First-principles data

According to GGA-PBE, USi3 (Pm-3m) has a volume of 16 Å^3/atom. In experiments on USi3 (Pm-3m), the volume is 16.44 Å³/atom (diffraction).
At the r2SCAN+D3 level, ErPdSb (F-43m) shows a volume of 23 Å^3/atom.
At the PBE0 level, Na2Te (Fm-3m) shows a volume of 32 Å^3/atom. As measured, it has a volume of 32.60 Å³/atom (diffraction).
According to optB86b-vdW, Ni$_2$ZrAl (No. 225) has a volume of 14 Å^3/atom.
According to r2SCAN+rVV10, LaTi2Al20 (Fd-3m) has a volume of 17 Å^3/atom. In experiments on it, the volume is 17.52 Å³/atom (298 K, diffraction).
At the GGA-PBEsol level, Cs$_2$Ba$_3$(P$_2$O$_7$)$_2$ (No. 19) shows a volume of 17 Å^3/atom. Measurements on it find a volume of 17.60 Å³/atom (296 K, diffraction).
At the HSEsol level, orthorhombic terbium manganite shows a volume of 11 Å^3/atom. As measured, it has a volume of 11.49 Å³/atom (diffraction).
At the HSE level, face-centered cubic rhodium shows a volume of 13 Å^3/atom. When it is measured, the volume is 13.75 Å³/atom (diffraction).
According to rVV10, Cs2CdGe3Se8 (P212121) has a volume of 32 Å^3/atom. When it is measured, the volume is 31.10 Å³/atom (293 K, diffraction).
At the r2SCANh level, BaCu$_2$GeS$_4$ (No. 152) shows a volume of 22 Å^3/atom. In experiments on BaCu2GeS4 (P31), the volume is 21.65 Å³/atom (diffraction).
At the PBEsol, at 300 K with vibrations, on the crystal relaxed again in that level, strontianite (strontium carbonate) (No. 62) shows a volume of 13 Å^3/atom. Experiment gives SrCO3 (Pnma) a volume of 12.76 Å³/atom (diffraction).
At the PET-MAD (a learned potential that was trained on r2SCAN), at its own relaxed structure and not DFT's level, HfAg (No. 129) shows a volume of 19 Å^3/atom.
At the PBE0 level, YAu$_3$ (No. 59) shows a volume of 20 Å^3/atom.
According to HSEsol, α-MgH2 (P42/mnm) has a volume of 10 Å^3/atom. In the lab, it shows a volume of 10.27 Å³/atom (diffraction).
According to BLYP, CsCuZrS$_3$ (No. 63) has a volume of 26 Å^3/atom.
According to MS2, Pb4V2O4(Se2O5)(SeO3)4 (Fdd2) has a volume of 15 Å^3/atom. Experimentally, it has a volume of 15.07 Å³/atom (296 K, diffraction).